Simulation summary

Calculations on Al3Si10P3 in Pmm2 with r2SCAN+rVV10 yield a density ρ of 2.33 g/cm^3, an energy relative to the most stable decomposition products of 48 meV per atom and a cohesive energy of the solid of 4.60 eV/atom.
With DFT-r2SCAN, we obtain for Dy$_{2}$PS in R$\bar{3}$m a formation energy of -2.2 eV/atom.
With DFT-HSE06, we obtain for Li$_{3}$Al$_{2}$(AsO$_{4}$)$_{3}$ in Ia$\bar{3}$d a formation energy of -2.0 eV/atom.
With isotropic Eliashberg theory in r2SCAN, we obtain for MgCu$_{3}$H in Pm$\bar{3}$m (spin-orbit: if heavy) a superconducting critical temperature T$_{c}$ from the isotropic Eliashberg equations of 38.9 K.
Calculations on CsNiF$_{3}$ (cesium nickel trifluoride) in Pm$\bar{3}$m with DFT-HSE06 yield a maximum magnetic moment on an individual atom of 1.78 μB, a μ_0M_s of 0.00 T and an energy gain of the FM state over the most stable alternative spin configuration of -46 meV per magnetic atom. Measurements on CsNiF3 (P63/mmc) find an ordered moment of 2.26 μB (for Ni, neutron diffraction). Measurements on CsNiF3 (phase not stated) find a saturation moment per atom of 0.12 μB (4.2 K, not the form ordering near 2.7 K).
Calculations on ilmenite-type zinc metastannate in R$\bar{3}$ (temperature: 300) with Boltzmann equation in r2SCAN+rVV10 yield an average lattice thermal conductivity at 300 K (r2SCAN+rVV10) of 7.9 W/m·K, a lattice thermal conductivity along the least conductive direction at 300 K (BTE, r2SCAN) of 6.90 W/m·K, a max-to-min anisotropy ratio of the phonon thermal conductivity at 300 K from r²SCAN BTE calculations of 1.23, a mean phonon Γ/ω at 300 K (r2SCAN BTE) of 2.10 % and a wave-like tunneling fraction of the lattice thermal conductivity at 300 K from the Boltzmann transport equation with r2SCAN of 4.00 %.
With Boltzmann equation in PET-MAD, on a structure that the potential relaxed and DFT didn't, we obtain for MgHfN$_{2}$ in R$\bar{3}$m (temperature: 300) a ratio of coherences' conductivity κ$_{C}$ to total lattice thermal conductivity at 300 K (Boltzmann equation, machine-learned force field) of 1.33 %, a fractional four-phonon scattering rate Γ$_{4}$/Γ$_{tot}$ of heat-carrying phonons at 300 K from the Boltzmann transport equation (BTE) using an ML interatomic potential of 6.2 %, a cutoff MFP giving half of the total lattice thermal conductivity at 300 K by the BTE with a machine-learned force field of 50.4 nm, a κ$_{L}$ along a at 300 K (MLIP, BTE) of 20.53 W/m·K, a lattice contribution to the thermal conductivity along b at 300 K (Boltzmann transport, ML interatomic potential) of 20.53 W/m·K and a MLIP-based BTE lattice thermal conductivity along c at 300 K of 13.71 W/m·K.
With HSE06 with independent particles, at long wavelengths, we obtain for RbPd$_{2}$Te$_{3}$ in R$\bar{3}$m (wavelength: 248) a HSE06 independent-particle refractive index in the long-wavelength limit of 3.59 and a long-wavelength birefringence in the independent-particle approximation with HSE06 bands of 0.925.
Calculations on Y$_{5}$ScN$_{6}$ in C2/m with strained cells' levels (r2SCAN, without spin-orbit coupling) yield a DP constant for holes of 3.4 eV.
Calculations on a (10$\bar{1}$0)-oriented Pd$_{2}$Hg surface in P$\bar{3}$m1 with r2SCAN+rVV10 yield an E$_{surf}$ of 1.1 J m⁻².
With HSE06 with spin-orbit coupling, we obtain for ordered Hf$_{0.25}$Zr$_{0.75}$O$_{2}$ in P$\bar{4}$3m an E$_{g}$,dir − E$_{g}$ (HSE06+SOC) of 0.05 eV and a HSE06 band gap reduction due to spin-orbit coupling of 0.00 eV.
With AMSET without the carriers' screening of phonons (r2SCAN's bands fitted to HSE06's, with spin-orbit coupling), we obtain for Ag$_{2}$InGaTe$_{2}$Se$_{2}$ in C2 (temperature: 900, bands: hse06, carriers: holes, doping: 19) a μ$_{h}$ (AMSET, 900 K) of 12 cm²/Vs, an AMSET hole mobility along the second-best axis at 900 K of 12 cm²/Vs, a ratio of POP to total scattering rate for holes in the pristine crystal at T = 900 K of 90 %, an intrinsic hole–polar-phonon scattering rate at 900 K of 148.8 per ps, an AMSET carrier mobility at a p-type doping level of 10¹⁹ cm⁻³ and T = 900 K of 11 cm²/Vs and a σ (p = 10¹⁹ cm⁻³, 900 K, AMSET) of 17 S/cm.
With r2SCAN+rVV10, we obtain for MoB$_{2}$S$_{4}$ in P$\bar{3}$m1 a density ρ of 3.74 g/cm^3, an energy relative to the most stable decomposition products of 14 meV per atom and a cohesive energy of the solid of 5.11 eV/atom.
With r2SCAN+rVV10, we obtain for Zn$_{2}$BeTe$_{3}$ in Cmc2$_{1}$ a V/N of 26 Å³/atom.
With DFT-r2SCAN, we obtain for MnTiO$_{4}$ in Cmmm a frequency of the softest optical mode at the Brillouin-zone center of 123 cm-1.
With DFT-r2SCAN, we obtain for SmPd₅Ag₄ in #115 (remark: 4f moments left out) a total magnetic moment per atom of 0.0 μB/atom.
Calculations on AuAlSi$_{2}$As$_{4}$ in I$\bar{4}$ with DFT-HSE06 yield a theoretical minimum direct energy gap of 1.22 eV.
Calculations on a (001)-oriented Os$_{4}$Ga$_{2}$Al$_{2}$Ge$_{3}$ surface in P$\bar{4}$c2 with DFT-r2SCAN yield an E$_{surf}$ of 2.2 J m⁻².
With r2SCANh, we obtain for PbTiO$_{3}$ (PTO) in R$\bar{3}$ a formation energy of -2.5 eV/atom. Experiment gives PbTiO3 (tetragonal, P4mm) a formation enthalpy of -1145.2 kJ/mol (298 K).
With DFT-r2SCAN, we obtain for FeNiB$_{2}$ in P2$_{1}$/m a density ρ of 7.15 g/cm^3, an energy relative to the most stable decomposition products of 19 meV per atom and an electronic density of states at the Fermi level N(E$_{F}$) of 0.42 per eV per atom.
Calculations on Zr$_{2}$NbBeB$_{5}$ in P3m1 with DFT-r2SCAN yield a bulk modulus B of 240 GPa.
With DFT-r2SCAN, we obtain for Sc$_{2}$GeSiO$_{2}$ in P$\bar{4}$m2 a total magnetic moment per atom of 0.0 μB/atom.
Calculations on Sc$_{3}$GaO in Pm$\bar{3}$m (spin-orbit: if heavy) with r2SCAN with the coupling to phonons yield a γ (r2SCAN, with SOC correction if any) of 9.60 mJ/(mol K²).
Calculations on Ta10Co10AlGe9 in P-4 with DFT-r2SCAN yield a theoretical band-gap energy of 0.0 eV.
With DFT-r2SCAN, we obtain for rock-salt YS in Fm-3m a density ρ of 4.76 g/cm^3, an energy relative to the most stable decomposition products of -26 meV per atom, a cohesive energy of the solid of 5.79 eV/atom and an electronic density of states at the Fermi level N(E$_{F}$) of 0.45 per eV per atom. In experiments on it, the density is 4.95 g/cm³ (cubic, theoretical density).
Calculations on a (02$\bar{1}$)-oriented AgAlSi$_{2}$AsP$_{3}$ surface in P1 with DFT-r2SCAN (remark: may be polar) yield an E$_{surf}$ of 0.8 J m⁻².
Calculations on the (105) surface of MgCu5Cd4 in P4/mmm with DFT-r2SCAN yield a work function Φ of 4.4 eV.
With DFT-r2SCAN, we obtain for Li$_{11}$Nb$_{12}$O$_{36}$ in P1 a formation energy of -2.8 eV/atom.
With r2SCAN+rVV10, we obtain for Cu$_{2}$HgZn$_{2}$ in I4/mmm a formation energy of 0.0 eV/atom.
With HSE06+D3, we obtain for TeS$_{2}$ (tellurium disulfide) in P$\bar{3}$m1 a theoretical band-gap energy of 0.5 eV.
With DD-RSH-CAM with spin-orbit coupling, we obtain for NaSi$_{2}$As$_{3}$ in Cc a theoretical band-gap energy of 1.1 eV.
Calculations on LiCu$_{2}$Si in Fm$\bar{3}$m with r2SCAN, from the optical spectrum yield a Drude plasma frequency of 7.76 eV.